crystal, symmetry, system, measured, theory, remark, result
La2IrAg, "R-3m, no. 166", -, -, BEEF-vdW, doubtful: it includes the strain energy of another functional's geometry, E_form -0.55 eV per atom
InGaSe3, "Cc, no. 9", "neutral gallium on the indium site, supercell size: 30 atoms", -, RS-DDH, -, calculated widest band gap in the vicinity of the Fermi level 1.925 eV; calculated gap between the highest occupied and lowest unoccupied levels 1.925 eV
RbVBr3(10-10) surface, "P6_3/mmc, no. 194", slab thickness = 6.3 Å, -, PBEsol+DMFT, -, largest long-lived d-shell local moment in the paramagnetic state 2.968 μB; maximum instantaneous local moment of a d shell 3.051 μB
Li2WF6, "P-31m, no. 162", -, -, rVV10, -, N(E) within ~0.4 eV of EF 0.900 states/eV per atom
Np3Se4, I-43d, -, -, DFT (PBEsol), -, N(E) within ~0.4 eV of EF 2.575 states/eV per atom; spin polarisation near the Fermi level 95.70 %; maximum local spin moment 3.766 μB
RbAu2PSe4(001) surface, "I222, no. 23", slab thickness = 13.1 Å, -, r2SCAN+D3(BJ)-ATM, -, electron affinity (EA) 3.64 eV
monoclinic LaTaO4, -, -, "a = 7.63, b = 5.579, c = 7.822 Å (monoclinic P21/c, ceramic, 303 K, powder diffraction, on the paper's own axes)", DFT (r2SCAN), -, length of lattice vector a 7.670 angstrom; b-axis length 5.577 angstrom; c-axis lattice parameter 7.819 angstrom; β (conventional cell) 101.5 deg
MnCuGa(10-10) surface, "P-62m, no. 189", slab thickness = 20.1 Å, -, hybrid DFT (HSE06), -, total magnetic moment per atom 1.39 Bohr magnetons per atom